Computed values

yttrium(III) sulfide (space group Ia-3, No. 206) by hybrid DFT (HSE06) → calculated minimum direct band gap 3.14 eV, calculated band-gap energy (incl. SOC) 3.12 eV [observed: Y2S3 (monoclinic, P21/m): band gap = 2.58 eV]
K₃OsN₃ (space group Cmcm, No. 63) by hybrid DFT (HSE06) → calculated minimum direct band gap 3.61 eV, calculated band-gap energy (incl. SOC) 3.49 eV, calculated smallest direct gap including spin–orbit coupling (SOC) 3.60 eV
C₁₂H₁₂N₄O₂S (space group P-1, No. 2) by r2SCAN+rVV10 → calculated minimum direct band gap 2.30 eV
NaYIn₂Br₆ (space group R3, No. 146) by hybrid DFT (HSE06) → calculated minimum direct band gap 4.03 eV, calculated band-gap energy (incl. SOC) 4.00 eV
Fr₂NpBr₆ (space group Fm-3m, No. 225) by hybrid DFT (HSE06) → calculated minimum direct band gap 3.30 eV
LaPuH2I4 (space group P-6m2) by hybrid DFT (HSE06) → calculated minimum direct band gap 2.88 eV
RbKMg₂Bi₂ (space group P4mm, No. 99) by hybrid DFT (HSE06) → calculated minimum direct band gap 1.01 eV, calculated band-gap energy (incl. SOC) 0.35 eV, calculated smallest direct gap including spin–orbit coupling (SOC) 0.40 eV
Pb₂Bi₂Se₅ (space group P-3m1, No. 164) by hybrid DFT (HSE06) → calculated minimum direct band gap 0.92 eV, calculated band-gap energy (incl. SOC) 0.28 eV, calculated smallest direct gap including spin–orbit coupling (SOC) 0.28 eV
WMoSe2S2 (space group P3m1) by hybrid DFT (HSE06) → calculated minimum direct band gap 0.91 eV, calculated band-gap energy (incl. SOC) 0.61 eV, calculated smallest direct gap including spin–orbit coupling (SOC) 0.61 eV [observed: WMoSe2S2 (alloy, P63/mmc): optical gap = 1.74 eV (nanostructure, UV-Vis absorbance)]
FrUBr₆ (space group R-3m, No. 166) by r2SCAN+U → calculated minimum direct band gap 1.86 eV, calculated band-gap energy (incl. SOC) 1.67 eV
SrCeAg₂Br₈ (space group P-1, No. 2) by r2SCAN+rVV10 → calculated minimum direct band gap 0.42 eV
KUGeO₅ (space group C2/c, No. 15) by hybrid DFT (HSE06) → calculated minimum direct band gap 3.88 eV
Na₂LaBiS₄ (space group P2/m, No. 10) by hybrid DFT (HSE06) → calculated minimum direct band gap 2.87 eV, calculated band-gap energy (incl. SOC) 2.09 eV, calculated smallest direct gap including spin–orbit coupling (SOC) 2.39 eV
NaAgMnCl₆ (space group C2, No. 5) by hybrid DFT (HSE06) → calculated minimum direct band gap 1.55 eV
Li2SrTa2O7 (space group I4/mmm) by hybrid DFT (HSE06) → calculated minimum direct band gap 4.16 eV, calculated band-gap energy (incl. SOC) 3.68 eV, calculated smallest direct gap including spin–orbit coupling (SOC) 4.09 eV [observed: band gap = 3.9 eV (powder, diffuse reflectance); Li2SrTa2O7 (Cmcm): optical gap = 3.9 eV (roughly, at an unstated temperature, by diffuse reflectance, on a powder)]
TcOF3 (space group P212121) by hybrid DFT (HSE06) → calculated minimum direct band gap 1.53 eV
Zn₅Se₄S (space group R3m, No. 160) by hybrid DFT (HSE06) → calculated minimum direct band gap 2.46 eV, calculated band-gap energy (incl. SOC) 2.32 eV, calculated smallest direct gap including spin–orbit coupling (SOC) 2.32 eV [observed: ZnS0.2Se0.8 (P63mc): band gap = 2.84 eV (nanostructure, UV-vis absorption edge)]
SbSeCl (space group Pnma) by hybrid DFT (HSE06) → calculated minimum direct band gap 2.21 eV, calculated band-gap energy (incl. SOC) 2.04 eV, calculated smallest direct gap including spin–orbit coupling (SOC) 2.09 eV
LiMnO₄·3H₂O (space group P6₃mc, No. 186) by hybrid DFT (HSE06) → calculated minimum direct band gap 3.46 eV, calculated band-gap energy (incl. SOC) 3.45 eV
Cs₂TaI₄Br₂ (space group C2/m, No. 12) by r2SCAN+rVV10 → calculated minimum direct band gap 0.54 eV, calculated band-gap energy (incl. SOC) 0.51 eV
Na₂UTi₂Te₆ (space group C2/m, No. 12) by hybrid DFT (HSE06) → calculated minimum direct band gap 1.31 eV
nickel selenate (space group Pmn2₁, No. 31) by hybrid DFT (HSE06) → calculated minimum direct band gap 4.80 eV
Li2MgSiO4 (space group P21/c) by hybrid DFT (HSE06) → calculated minimum direct band gap 6.67 eV, calculated band-gap energy (incl. SOC) 6.67 eV
AlAs (space group P42/mnm) by hybrid DFT (HSE06) → calculated minimum direct band gap 2.28 eV, calculated band-gap energy (incl. SOC) 2.00 eV [observed: AlAs (F-43m): smallest direct gap = 3.13 eV (Gamma-Gamma), band gap = 2.16 eV (298 K)]
RbNaAgH₃ (space group P2₁/m, No. 11) by hybrid DFT (HSE06) → calculated minimum direct band gap 3.73 eV, calculated band-gap energy (incl. SOC) 3.40 eV
Rb2CaH4 (space group I4/mmm) by hybrid DFT (HSE06) → calculated minimum direct band gap 4.42 eV, calculated band-gap energy (incl. SOC) 4.42 eV
CaV₅O₇ (space group P2₁/m, No. 11) by hybrid DFT (HSE06) → calculated minimum direct band gap 1.13 eV
Dy(IO3)3·2H2O (space group P-1) by hybrid DFT (HSE06) (remark: 4f levels left out) → calculated minimum direct band gap 5.11 eV, calculated band-gap energy (incl. SOC) 5.07 eV, calculated smallest direct gap including spin–orbit coupling (SOC) 5.07 eV
LiTlCo2F8 (space group Cmmm) by hybrid DFT (HSE06) → calculated minimum direct band gap 2.41 eV, calculated band-gap energy (incl. SOC) 2.37 eV
ZnMoF₆ (space group C2/m, No. 12) by hybrid DFT (HSE06) → calculated minimum direct band gap 2.25 eV
HgSbI (space group C2/m, No. 12) by r2SCAN+rVV10 → calculated minimum direct band gap 1.43 eV, calculated band-gap energy (incl. SOC) 0.91 eV
Ba₂Ca₂Bi₂S (space group I4/mmm, No. 139) by GW (G₀W₀@r2SCAN) → calculated minimum direct band gap 1.34 eV, quasiparticle renormalization factor Z at the VBM 0.76, quasiparticle weight at the conduction band minimum 0.77, calculated band-gap energy (incl. SOC) 0.83 eV, calculated smallest direct gap including spin–orbit coupling (SOC) 0.83 eV